compound, space group, case, experimental value, method, cell volume per atom [Å^3/atom]
Sn₃S₄Te₂, P3m1, -, -, rev-vdW-DF2, 25.4
C₂As₂Te₃, Pnma, -, -, rVV10, 30.2
C₁₆H₈F₂N₂Se₂, P2₁/c, -, -, rVV10, 11.5
ordered Mg₀.₂₅Cd₀.₇₅Te, Pm3̄m, -, -, rMS-RPBEl, 27.9
Fe₂Rh₅Pd, I4/mmm, -, -, BEEF-vdW, 14.0
NbSi, Amm2, -, -, GGA-PBEsol, 15.6
BiAsSe3, P21/m, -, -, PET-MAD-S 1.6 (machine-learned potential), 27.9
CrRu₂MgZn, Pmmn, (100) in-plane biaxial strain of +2.25%, -, SevenNet-0 (machine-learned potential), 14.4
Cs₂SCl₂Br₄, I4/mmm, -, -, r2SCAN meta-GGA, 33.4
La₂YBiTe₂, Imm2, uniaxial [001] strain of -1.2%, -, GGA-PBEsol, 31.9
Li₅BiO₅, C2/m, -, Li5BiO5 (Cm): volume 10.52 Å³/atom (diffraction), DFT-LDA, 10.5
TaPtSi, Pnma, +1.5% biaxial strain in the (001) plane, -, HSE06 hybrid DFT, 15.3
CsKCu2C4, P4/mmm, -, -, PET-OMat-S (machine-learned potential), 26.4
AlGa₄NSb₄, R3m, -, -, HSE06 hybrid DFT, 25.1
Ti₂Al, Cmcm, -, -, HSE06 hybrid DFT, 16.4
Nb2GeSe2, R-3m, -, -, rev-vdW-DF2, 20.6
GaBAs₂, R3m, -, -, revTPSS, 18.1
ScWMo4, C2/m, +1% uniaxial strain along [001], -, r2SCAN meta-GGA, 16.4
Ti₈AgPdZn₂, I4/mmm, -, -, r2SCAN meta-GGA, 16.3
CTe₂ (carbon ditelluride), Pbcn, at p = 2 GPa, -, rVV10, 28.8
Co₃Zn₂Sn, P3̄m1, -, -, optPBE-vdW, 13.1
Ta₅Mo₃N₈, Amm2, -, -, HSE06 hybrid DFT, 10.2
Cd₆S₂Se₃Te, Pm, uniaxial [001] strain of -1.6%, -, r2SCAN meta-GGA, 28.5
NaCd₂AlTe₄, I4̄2m, -, -, PBE0, 34.8
FePtNi₁₄, Amm2, (100) in-plane biaxial strain of -1.5%, -, GGA-PBEsol, 10.6
Li₃In, I4/mmm, -, -, HSE12s, 18.5
BiSF, Pnma, -, -, BEEF-vdW, 20.5
ZrRhP, Pnma, -, -, PET-OMat-S (machine-learned potential), 15.4
Hf2Sn3Se10, C2/m, -0.75% biaxial strain in the (001) plane, -, rev-vdW-DF2, 25.6
AuS (gold monosulfide), P2₁/c, -, -, PET-MAD-S 1.6 (machine-learned potential), 20.9
AgPS2, P4mm, -, -, PBEsol+D3, 17.5
Ti₈Ru₃Cu₅, P4mm, -, -, HSE06 hybrid DFT, 14.4